Simulation summary

Measurements on C10H22Cl4Se2Sn (C2/c) find a = 9.186, b = 11.811, c = 17.178 Å (single crystal, 120 K, single-crystal X-ray diffraction, on the paper's own axes). We ran HSE06+D3 on C10H22Cl4Se2Sn (space group C2/c) (at 0.5 GPa) and found that its unit-cell edge length a is 9.095 Å, its unit-cell parameter b is 11.57 Å, its c-axis length is 16.78 Å, its density ρ is 2.147 g/cm³, its nearest-neighbor distance averaged over all atoms is 1.305 Å and its shortest Cl nearest-neighbour distance is 2.398 Å.